First-principles data

With PBEsol, we obtain for hexagonal PtAu (space group P$\bar{6}$m2) ((0001) biaxial strain, ε = +2.25%) a calculated bandgap of 0.00 eV. Experiment gives unstrained Au0.5Pt0.5 (alloy) a band gap of 0 eV (metallic, no gap).
With MACE-MPA-0 (machine-learned potential), we obtain for rhombohedral Zr$_2$FePt$_3$ (space group R$\bar{3}$m) an elastic modulus C$_{44}$ of 66.54 GPa, a ν$_H$ of 0.310, a speed of sound (longitudinal, polycrystalline) of 4.839 km/s, an isotropic aggregate V$_S$ of 2.537 km/s and a Debye temperature (elastic) of 328.1 K.
With PBE, we obtain for rhombohedral CdSnF$_6$ (space group R$\bar{3}$) a calculated density of 4.296 g/cc, a mean nearest-neighbour (NN) spacing of 2.037 Å, a unit-cell parameter a of 5.579 Å, a unit-cell edge length c of 14.85 Å and a mean distance d$_{avg}$ of the 6 nearest atoms from the Cd site of 2.261 Å. Measurements on it find a = 5.37, c = 14.47 Å (diffraction).
Calculations on orthorhombic Co$_3$Cu$_3$Al$_2$ (space group Fmmm) with EAM (force field) yield a compression modulus of 85 GPa.
Calculations on spinel HgCr$_2$S$_4$ (-1% strain applied along the [110] axis) with PBEsol (remark: doubtful: the k-mesh, or the interpolation on it, may be too coarse) yield a net magnetic moment μ of 0.85 μB per atom. In the lab, unstrained HgCr2S4 (spinel, Fd-3m) shows a saturation moment per atom of 0.764 μB.
Calculations on cubic CsAlO$_2$ (space group Fd$\bar{3}$m) with PBE yield a calculated density of 4.603 g/cc, a mean nearest-neighbour (NN) spacing of 2.185 Å, a unit-cell parameter a of 8.212 Å and a mean distance d$_{avg}$ of the 20 nearest atoms from the Cs site of 3.465 Å. As measured, it has a = 8.098 Å (diffraction).
Calculations on monoclinic Ge$_2$InSbTe$_5$ (space group Cm) with PW91 (remark: doubtful: the gap is so narrow that the bands may be inverted) yield a directional harmonic mean hole mass ⟨1/m$_h$*⟩⁻¹ of 0.485 m_0.
Calculations on trigonal MgZnO$_2$ (space group P3m1) ((0001) plane strained biaxially by +2.4%, remaining dimensions unchanged) with PBE yield a mean nearest-neighbour (NN) spacing of 2.028 Å, a shortest bond length from Zn to its first coordination sphere of 2.033 Å and a largest Zn–ligand distance in the first coordination shell of 2.043 Å.
With PBEsol, we obtain for orthorhombic Sr$_2$SnZrO$_6$ (space group Pmm2) (12 GPa) a unit-cell parameter a of 4.014 Å, a unit-cell edge length b of 7.987 Å, a unit-cell edge length c of 4.027 Å, a calculated density of 6.188 g/cc, a mean nearest-neighbour (NN) spacing of 2.140 Å and a shortest bond length from Sn to its first coordination sphere of 1.976 Å.
Calculations on wurtzite LiF (space group P6$_3$mc) with PBEsol (remark: without LO-TO splitting) yield a maximum zone-center phonon frequency (no LO-TO splitting) of 532 cm⁻¹. Experiment gives LiF (Fm-3m) a highest zone-centre phonon of 305.2 cm⁻¹.
With PBE0, we obtain for tetragonal Pb$_2$ZrTiO$_6$ (space group P4/mmm) (5 GPa) a calculated minimum direct band gap of 4.068 eV.
With PBE+D3(BJ), we obtain for trigonal W$_3$MoS$_7$Se (space group P3m1) a V/N of 17.6 A^3/atom.
Calculations on rhombohedral HfZrC$_2$ (space group R$\bar{3}$m) with MACE-MPA-0 (machine-learned potential) yield a V/N of 12.9 A^3/atom.
Calculations on CoNiF4 (space group Cmmm) with PBE yield a net magnetic moment μ of 0.17 μB per atom.
Calculations on monoclinic Ag$_3$CuNi$_2$Sn$_2$ (space group Pm) ((001) biaxial strain, ε = -1%) with LDA yield a DOS near E$_F$ (about ±0.4 eV) of 0.414 states/eV per atom.
Calculations on orthorhombic Pb$_2$TiSnO$_6$ (space group Pmm2) ((010) biaxial strain, ε = +1%) with MACE-MPA-0 (machine-learned potential) yield a V/N of 13.9 A^3/atom.
Calculations on trigonal HfSSe (space group P3m1) with LDA yield a calculated bandgap of 0.41 eV.
Calculations on rhombohedral GaAlN$_2$ (space group R$\bar{3}$m) (12 GPa) with PBEsol yield a conduction-band effective mass of 0.34 m_0.
Calculations on monoclinic NbW$_3$S$_8$ (space group Cm) (-3% strain applied along the [010] axis) with LAK yield a DOS near E$_F$ (about ±0.4 eV) of 0.286 states/eV per atom.
Calculations on orthorhombic Ba$_2$YInSe$_5$ (space group Cmc2$_1$) with HSE06@PBE yield a calculated minimum direct band gap of 2.005 eV. In the lab, it shows a band gap of 2.31 eV (powder, diffuse reflectance).
With SevenNet-0+D3(BJ) (machine-learned potential), we obtain for HgO (space group F-43m) (remark: doubtful: the cell is unstable against strain in DFT) a compression modulus of 91 GPa. Experiment gives HgO (Pnma) a bulk modulus of 44 GPa (powder, high-pressure X-ray diffraction).
With PBE+D3(BJ), we obtain for monoclinic Ga$_4$S$_3$Se$_3$ (space group P2/m) (remark: doubtful) a DOS near E$_F$ (about ±0.2 eV) of 0.178 states/eV per atom.
With PBE, we obtain for hexagonal NbMo$_3$N$_4$ (space group P$\bar{6}$m2) ((10$\bar{1}$0) biaxial strain, ε = -2%) a DOS near E$_F$ (about ±0.2 eV) of 0.335 states/eV per atom.
With PBEsol, we obtain for Ag2TaTi (space group No. 123) a DOS near E$_F$ (about ±0.2 eV) of 1.014 states/eV per atom, a Fermi-surface average of v$_F$ of 4.192 10⁵ m/s and a maximum local spin moment of 0.000 Bohr magnetons.